Compound; Symmetry; Case; Method; Remark; Result; measured
MnTe; #136; -; hybrid DFT (HSE06); not the ground state; theoretical band gap 1.9 eV; MnTe (P63/mmc): band gap = 1.3 eV (roughly, an indirect gap, at liquid-helium temperature, on a bulk sample)
Fe17Lu2; #166; -; hybrid DFT (HSE06); -; net spin moment 2.3 Bohr magnetons per atom; Fe17Lu2 (Th2Ni17 type, P63/mmc): saturation moment per atom = 1.83 μB (4.2 K)
AlIn2BSb4; #38; -; PET-MAD-S 1.6 (machine-learned potential); without LO-TO splitting; highest phonon wavenumber at q = 0 (without LO–TO splitting) 467 cm^-1; -
Sr3GeO; Pnma; -; DFT (r2SCAN); -; median optical excitation energy 2.575 eV; -
LiBi2NbO6; R3; -; PBE0; -; V/N 14 A^3/atom; -
WTa2Hf3N6; #156; -; TM; doubtful: it includes the strain energy of another functional's geometry; formation energy from the elements -1.3 eV/atom; -
RuCoCaGe2; #119; uniaxial ε_[001] = +2.4%, ε⊥ = 0; MACE-MPA-0 (machine-learned potential); -; "elastic strain energy 4.025 meV per atom; applied uniaxial stress (σ > 0 for tension) 2.986 GPa"; -
Nb2CuAl3; R-3m; -; DFT (r2SCAN); -; incompressibility 162 GPa; -
Ti; R-3m; -; DFT (r2SCAN); -; V/N 17 A^3/atom; Ti (P63/mmc): volume = 17.66 Å³/atom (diffraction)
Sn2NiCoCu; #156; -; DFT (PBEsol); -; formation energy from the elements 0.0 eV/atom; -
Sc4Ir3; R-3m; -; PET-OMat-S (machine-learned potential); -; lowest q = 0 optical phonon frequency ν_opt (minus sign if imaginary) 82.83 cm^-1; -
Cd2Ge2As3P; #5; -; MACE-MPA-0 (machine-learned potential); -; formation energy from the elements -0.1 eV/atom; -